## K2ZnSnAs2 in P3m1
HSE06 results
computed minimum direct band gap: 1.01 eV

## β-GaO(OH)
r2SCAN+rVV10 results
volume: 7.8 Å^3/atom
expt.: GaO(OH) (Pnma): volume 8.19 Å³/atom (diffraction)

## Ac4Bi3Po in #221
r2SCAN+rVV10 results
magnetic moment per atom: 0.00 μB/atom

## SnSbTe in #164
r²SCAN results
calculated density: 5.83 g/cm³
ΔE vs. competing phases: 25 meV/atom
cohesive energy of the solid: 2.84 eV/atom
DOS at E_F: 0.07 per eV per atom

## LaRu2AlGe in I4mm
r²SCAN results
magnetic moment per atom: 0.00 μB/atom

## Tl2PtBr4 in #65
rev-vdW-DF2 results
computed band-gap energy: 1.18 eV

## Hg4SiS6 in #9
r2SCAN+rVV10 results
magnetic moment per atom: 0.00 μB/atom

## LuSF in #166
HSE06 results
computed band-gap energy: 3.37 eV

## Mn2SnSeS3 in #38
HSE06 results
computed band-gap energy: 1.03 eV

## Cs2LiRhBr6 in #164
DD-r2SCANH with spin-orbit coupling results
computed band-gap energy: 4.04 eV

## AgAlSe2 in #115
r²SCAN results
zero-frequency permittivity ε(0) used in polaron modelling: 8.4

## NaAsTe2 in #15
HSE06 results
volume: 31.8 Å^3/atom

## PaO2(IO3) in #31
HSE06 results
computed band-gap energy: 4.29 eV

## NaVMoO6 in #143
r²SCAN results
calculated density: 3.95 g/cm³
cohesive energy of the solid: 5.44 eV/atom

## BaGaH5 in P21
r²SCAN results
ΔH_f: -0.29 eV/atom

## Li2MgPt2Al3 in #115
r²SCAN results
calculated density: 7.36 g/cm³
ΔE vs. competing phases: -5 meV/atom
cohesive energy of the solid: 4.21 eV/atom
DOS at E_F: 0.28 per eV per atom

## YCoGe2 in #63
r²SCAN results
rms Fermi velocity: 5.82 10⁵ m/s
largest plasma frequency divided by the smallest: 2.09

## TlAl2AsSe6 in #1
r2SCAN+rVV10 results
computed band-gap energy: 1.37 eV

## BaMg2Se3 in #71
r2SCAN+rVV10 results
volume: 26.1 Å^3/atom

## Nd2MgTi4O12 in #6
r²SCAN results
calculated density: 5.09 g/cm³
ΔE vs. competing phases: 59 meV/atom

## LaLuCd2 in #225
anisotropic Eliashberg theory in PBEsol results
superconducting transition temperature from anisotropic Eliashberg theory: 2.7 K

## CsCu3S3 in #189
PBE results
calculated density: 3.02 g/cm³
ΔE vs. competing phases: 58 meV/atom
cohesive energy of the solid: 3.35 eV/atom
DOS at E_F: 0.70 per eV per atom

## InAlO3 in #148
r²SCAN results
CBM effective mass: 0.31 m_e

## BiSn2Te2 in #139, anion: Te
r²SCAN results
hydrolysis energy (forming H2Te): 0.73 eV per H₂O